Calculated properties

[RPA@PBEsol] Ni3In2 (P-3m1) (remark: doubtful: it includes the strain energy of another functional's geometry): formation energy per atom = -0.01 eV atom⁻¹
[PBEsol] infinite-layer LaNiO2, 10 GPa: net spin moment = 0.03 μB per atom
[r2SCAN-L] GeH3BCl5NSi (P21/m), 1 GPa: direction-averaged hole mass m_h (harmonic mean) = 2.393 mₑ
[HSE06] Ti5Mo4Al (P4/mmm): cell volume per atom = 15.8 Å³/atom
[PBEsol] LuCoGe3 (I4mm): theoretical density = 8.916 g/cm³, mean NN distance = 2.398 Å, lattice constant a = 4.176 Å, lattice parameter c = 9.651 Å, Lu-site bond length averaged over the 17 nearest neighbours = 3.191 Å
[r²SCAN] MnGeSe3 (Cmcm): net spin moment = 0.68 μB per atom
[r2SCAN+rVV10] PICl6 (P-421m): calculated E_g^dir = 2.572 eV
[OFR2] CoAg2Ni6Cu6 (Fmm2): DOS near E_F (about ±0.4 eV) = 0.858 states/eV per atom, spin polarisation in the vicinity of the Fermi level = -53.03 %, largest local spin magnetic moment μ_spin = 1.792 μB
[PBEsol] FeZrF6 (P4/mmm), P4/mmm-type order, 67% pairs of dissimilar atoms: cell volume per atom = 16.7 Å³/atom
[r²SCAN] BaIrSnO6 (P312): largest local spin magnetic moment μ_spin = 1.574 μB
[MACE-MPA-0 (machine-learned potential)] Pd5AuCu8 (Amm2) (remark: doubtful: it relaxed to a cell whose proportions differ from the given one's by over 8%): cell volume per atom = 13.7 Å³/atom
[SCAN+rVV10] Nb4TeS7 (P3m1), +2.25% shear strain between [11-20] and [0001]: DOS near E_F (about ±0.4 eV) = 0.517 states/eV per atom
[EAM (force field)] Zr2Pd7 (C2/m): K_0 = 180 GPa
[PBEsol] Ta2Si6C7Ge (R3m): DOS near E_F (about ±0.4 eV) = 0.252 states/eV per atom
[r²SCAN] LaAgSbF (P4/nmm), constrained to the LaAgAsF lattice: mean NN distance = 2.654 Å, Sb-site bond length averaged over the 4 nearest neighbours = 2.769 Å
[HSE12s] EuNi4Sb2 (R-3m): DOS near E_F (about ±0.2 eV) = 0.320 states/eV per atom, spin polarisation in the vicinity of the Fermi level = -13.76 %, largest local spin magnetic moment μ_spin = 7.015 μB
[PBEsol] MgNbCu4 (F-43m), constrained to the MgHfCu4 lattice: DOS near E_F (about ±0.2 eV) = 0.847 states/eV per atom
[rev-vdW-DF2] Mo2TiS6 (P-31m): formation energy per atom = -0.99 eV atom⁻¹
[PBEsol] CaAu3Ni2 (P6/mmm): elastic constant C13 = 97.21 GPa, elastic constant C33 = 225.4 GPa, elastic constant C44 = 59.10 GPa, largest local spin magnetic moment μ_spin = 0.143 μB, polycrystalline Poisson's ratio ν (Hill average) = 0.322, polycrystalline longitudinal sound velocity = 4.133 km/s
[HSE06] PtMn (P4/mmm), uniaxially strained by +2.25% along [100]: cell volume per atom = 15.4 Å³/atom [experimental value: unstrained PtMn (P4/mmm): volume 14.66 Å³/atom (diffraction)]
[PET-OMAD-S (machine-learned potential)] Ag5Cu3 (I4mm): K_0 = 126 GPa
[MS2] TiAlB4 (P6/mmm), under biaxial strain of -3% in the (11-20) plane: DOS near E_F (about ±0.4 eV) = 0.191 states/eV per atom
[PBEsol] VRh (Pmma): θ_D from elastic constants = 445.7 K
[mBEEF] AuSi4Sb2 (C2/m): calculated band gap = 0.00 eV
[SevenNet-0 (machine-learned potential)] La2AuHgSi2 (P-6m2): G_Hill = 19.48 GPa, isotropic Young's modulus in the Voigt–Reuss–Hill (VRH) scheme = 53.65 GPa, elastic constant C11 = 109.9 GPa, elastic constant C12 = 75.57 GPa, elastic constant C13 = 55.82 GPa, elastic constant C33 = 80.52 GPa
[WC] MgAu5P (P4/mmm): DOS near E_F (about ±0.2 eV) = 0.333 states/eV per atom
[PBEsol] Mo2RhPt (Cmmm), shear strain of +6.75% between the [100] and [010] directions: DOS near E_F (about ±0.2 eV) = 0.766 states/eV per atom, average Fermi velocity = 4.451 10⁵ m/s, total energy per atom referenced to zero strain = 42.64 meV per atom, shear stress τ = 13.84 GPa
[optPBE-vdW] bismuth(III) telluride (Bi2Te3) (C2/m), 2 GPa: DOS near E_F (about ±0.2 eV) = 0.076 states/eV per atom
[PBEsol] SiSeO (P31): θ_D from elastic constants = 334.9 K
[mTASK] B2PN (Amm2): optical absorption threshold at 10 per micron = 2.785 eV, optical reflectance for 589 nm light = 21.38 %, n(589 nm) = 2.720, k at 589 nm = 0.001, n(193 nm) = 1.846, k at 193 nm = 0.682
[r2SCANh] C6H6N2O4Se (Cc), constrained to the C6H6N2O4S lattice: calculated band gap = 3.66 eV
[HLE17] C4H4S2 (P21) (remark: doubtful): direction-averaged hole mass m_h (harmonic mean) = 5.826 mₑ